DFT results

1. Sn2Ge3SSe4 (R3m), -1.2% biaxial strain in the (10-10) plane: PBEsol mean atomic volume 22.9 Å³ per atom
2. Sn2HfS6, two-dimensional (2D) nanosheet: LDA EA 5.92 eV
3. trigonal Al4Ga4N5As3 (P3m1): optPBE-vdW mean atomic volume 15.5 Å³ per atom
4. orthorhombic RhIrMnV (Pmmm), ε_biax = +1.5% in the (001) plane: v2-sregTM (remark: doubtful) magnetic moment 0.41 μB per atom
5. trigonal RhLiSe2 (P-3m1), under an applied pressure of 8 GPa: HSE06 volumetric strain -10.10 %
6. orthorhombic Hg2MgSSe2 (Cmc2_1): PET-MAD-S 1.6 (machine-learned potential) (remark: without LO-TO splitting) highest phonon wavenumber at q = 0 (without LO–TO splitting) 345 cm-1
7. W6Os7 (R-3m), on the lattice of W6Fe7: r²SCAN DOS within ~0.4 eV of EF 0.655 states/eV per atom
8. rhombohedral RhMgCa2O6 (R-3): SevenNet-l3i5 (machine-learned potential) mean atomic volume 11.8 Å³ per atom
9. trigonal BScN2 (P-3m1): HSE06 (remark: doubtful: it includes the strain energy of another functional's geometry) formation energy per atom -0.81 eV per atom
10. trigonal CuAuBrI (P3m1): r²SCAN mean atomic volume 28.1 Å³ per atom
11. monoclinic GeS (P2_1/m): rev-vdW-DF2 (remark: doubtful: two programs disagree under rev-vdW-DF2) VRH Poisson's ratio 0.002
12. tetragonal Zr3SnPb2O9 (P4/mmm): r²SCAN formation energy per atom -2.65 eV per atom
13. cubic SnTi3 (Pm-3m), ε_biax = +1.2% in the (110) plane: r²SCAN+SOC DOS within ~0.2 eV of EF 1.237 states/eV per atom, Fermi velocity averaged over the Fermi surface 1.826 10⁵ m/s, E_strained − E_unstrained 3.994 meV atom⁻¹, ⟨σ∥⟩ (tension positive) 2.941 GPa
14. monoclinic Pt2ZrS6 (C2/m): TASK electron effective mass m* 1.31 m0
15. zincblende BeS, ε_biax = -0.75% in the (111) plane: r²SCAN electron effective mass m* 0.36 m0
16. rhombohedral CuAg3Se2 (R-3m): vdW-DF3-opt1 (remark: doubtful: it includes the strain energy of another functional's geometry) ΔE relative to R32 154.3 meV atom⁻¹
17. tetragonal In8RhU2 (P4/mmm): PBEsol (remark: not the ground state) calculated band-gap energy 0.00 eV [measured: band gap = 0 eV (a metal, no gap)]
18. Ba2Ag6In (P-3m1): WC formation energy per atom -0.18 eV per atom
19. orthorhombic NbTaB3 (Amm2), uniaxially strained by +1.5% along [010]: MACE-MPA-0 (machine-learned potential) E_strained − E_unstrained 2.179 meV atom⁻¹, applied uniaxial stress (σ > 0 for tension) 4.541 GPa
20. tetragonal CoB (I4_1/amd): mBEEF DOS within ~0.2 eV of EF 0.580 states/eV per atom
21. hexagonal CuPdLa2Ge2 (P-6m2): TM mean atomic volume 22.0 Å³ per atom
22. monoclinic PtPd2B2 (C2): revTPSS (remark: doubtful: it includes the strain energy of another functional's geometry) formation energy per atom -0.18 eV per atom
23. tetragonal Au4Cr (I4/m), spin spiral, turn angle 120°: LDA calculated band-gap energy 0.00 eV
24. tetragonal ScK3F6 (I4/m): TASK calculated Eg (direct) 8.905 eV
25. trigonal MoY2Sr3O9 (P-3m1), constrained to the Ba3Y2MoO9 lattice: GW (G0W0 from r²SCAN) calculated Eg (direct) 3.728 eV
26. monoclinic Au3Cu2La2 (C2/m): r²SCAN DOS within ~0.2 eV of EF 0.567 states/eV per atom
27. Rb3ClBr2 (P-3m1): r²SCAN-L formation energy per atom -2.05 eV per atom
28. monoclinic Mn6Mo2CrSi3 (C2/m): SevenNet-l3i5 (machine-learned potential) (remark: without LO-TO splitting) highest phonon wavenumber at q = 0 (without LO–TO splitting) 375 cm-1
29. SrCa3Pt2Pd (R-3m), R-3m order with 25% unlike pairs: r²SCAN+SOC (remark: doubtful: it includes the strain energy of another functional's geometry) formation energy per atom -0.75 eV per atom
30. orthorhombic HgSrF4 (Cmcm): r²SCAN formation energy per atom -2.78 eV per atom
31. tetragonal AgY4Mg3 (P4/mmm): PET-MAD-S 1.6 (machine-learned potential) formation energy per atom -0.17 eV per atom
32. rhombohedral AuRuF6 (R-3m): WC (remark: doubtful) electron effective mass m* 1.91 m0